Computed values

A (0001) slab of alpha-Ga2O3 (R-3c) (6.8 Å film) was studied in DFT (PBE), where its γ_surf equals 0.81 J/m2.

Within DFT (PBE), a (110) slab of anatase TiO2 (6.7 Å film) is found to have a theoretical electronic band gap of 2.25 eV. In the lab, bulk TiO2 (anatase, I41/amd) shows a band gap of 3.28 eV (commercial powder, 9 m2/g).

Within DFT (r2SCAN), a (11-20) slab of ordered Ga0.5Al0.5P0.5Sb0.5 (R3m) (8.3 Å film) is found to have a γ_surf of 0.56 J/m2.

Within DFT (r2SCAN), a C substitutional on N (site 2 of 4) in Hf3Nb5N8 (Pmm2) (1 in 16) (remark: doubtful: it includes the strain energy of another functional's geometry) is found to have an energy of substitution of 1.48 eV.

Within AM05, the (001) surface of Cr2TiS4 (C2/m) (5.3 Å film) (remark: doubtful: it includes the strain energy of another functional's geometry) is found to have a γ_surf of 0.37 J/m2.

Within DFT-LDA, the (110) surface of zinc-blende HgSe (F-43m) (6.5 Å film) is found to have an E_vac − E_VBM of 5.52 eV. Experimentally, HgSe (F-43m) has an ionisation energy of 5.8 eV (photoelectric threshold).

Within PET-OMat-S (machine-learned potential), a (11-20) slab of AlB4As5 (R3m) (7.0 Å film) is found to have a γ_surf of 0.93 J/m2.

Co3Ni5Ge5Si3 (Pm) was studied in DFT (PBEsol) (remark: doubtful: it includes the strain energy of another functional's geometry), where its E_f equals -0.37 eV atom⁻¹.

Within PET-OMat-S (machine-learned potential), NaZnH3 (Pm-3m) is found to have a K0 of 49 GPa.

Within DFT (PBEsol), Ba2PCl (R-3m) is found to have a V/N of 34.2 Å³/atom. When it is measured, the volume is 35.15 Å³/atom (diffraction).

A neutral Ga vacancy (site 2 of 3) in InGa3Te2S2 (P3m1) (32-atom cell) was studied in r2SCAN+D3(BJ) (remark: doubtful: the moment doesn't fit the electron count, so bands are partly filled on this k-mesh), where its total magnetization of the cell equals 0.583 μB and its maximum site-projected spin moment equals 0.056 μB.

A neutral Sb vacancy (next to 1 Ga and 3 In) in ordered In0.5Ga0.25Al0.25Sb (Pm) (32-atom cell, from the pure elements) was studied in DFT (PBE) (remark: doubtful), where its defect formation enthalpy ΔHf equals 1.67 eV.